{"formula": "Cs3KAu2AsP", "sg": "Pm, no. 6", "case": "ε_biax = +1% in the (001) plane", "xc": "r2SCAN", "volume [Å³/atom]": 34.9}
{"formula": "Zn6Te5O", "sg": "Pm, no. 6", "xc": "SevenNet-0 (machine-learned potential)", "remark": "without LO-TO splitting", "highest-frequency Γ mode without LO–TO splitting [1/cm]": 433}
{"formula": "NbRu3", "sg": "R-3m, no. 166", "xc": "PBEsol", "average DOS within approximately ±0.4 eV of the Fermi level [states/eV per atom]": 1.102}
{"formula": "alpha-VIr", "sg": "Cmmm", "case": "-1.5% uniaxial strain along [100]", "xc": "SevenNet-l3i5 (machine-learned potential)", "remark": "doubtful: it relaxed to a cell whose proportions differ from the given one's by over 8%", "volume [Å³/atom]": 13.9, "experiment": "unstrained VIr (Cmmm): volume = 13.67 Å³/atom (diffraction)"}
{"formula": "CsRbHfBr6", "sg": "I-4, no. 82", "xc": "PET-MAD-S 1.6 (machine-learned potential)", "GH [GPa]": 6.30, "Young's modulus (Voigt–Reuss–Hill average) [GPa]": 16.11, "maximum zone-centre phonon frequency ω_max of the modelled cell [1/cm]": 202.8, "energy of mixing ΔE_mix (reference states: Rb2HfBr6 and Cs2HfBr6, both in space group I4/m) [meV atom⁻¹]": 1.727, "VRH Poisson's ratio": 0.279, "vL (polycrystal) [km/s]": 2.115}
{"formula": "KTaO3", "sg": "Pm-3m, no. 221", "case": "+0.5% uniaxial strain parallel to [110]", "xc": "PET-OMat-S (machine-learned potential)", "volume [Å³/atom]": 13.1, "experiment": "unstrained KTaO3 (Pm-3m): volume = 12.69 Å³/atom (298 K, diffraction)"}
{"formula": "GeS", "sg": "P3m1, no. 156", "case": "ε_biax = -1% in the (0001) plane", "xc": "r2SCAN+rVV10", "remark": "without LO-TO splitting", "highest-frequency Γ mode without LO–TO splitting [1/cm]": 384}
{"formula": "AuCuAl", "sg": "Ama2, no. 40", "xc": "WC", "calculated bandgap energy [eV]": 0.00}
{"formula": "KMgSb", "sg": "P4/nmm", "xc": "RS-DDH", "calculated bandgap energy [eV]": 1.97}
{"formula": "NaInSe2", "sg": "P-3m1, no. 164", "xc": "SevenNet-0 (machine-learned potential)", "volume [Å³/atom]": 25.3, "experiment": "NaInSe2 (R-3m): volume = 23.79 Å³/atom (diffraction)"}
{"formula": "Mg2SiO4", "sg": "P-3m1, no. 164", "case": "ε_biax = +0.5% in the (0001) plane", "xc": "PBEsol", "remark": "without LO-TO splitting", "highest-frequency Γ mode without LO–TO splitting [1/cm]": 960, "experiment": "unstrained Mg2SiO4 (spinel, Fd-3m): highest zone-centre phonon = 837 cm⁻¹ (powder, micro-Raman)"}
{"formula": "Nb2VMn3", "sg": "P4/mmm, no. 123", "xc": "HSE06", "volume [Å³/atom]": 13.3}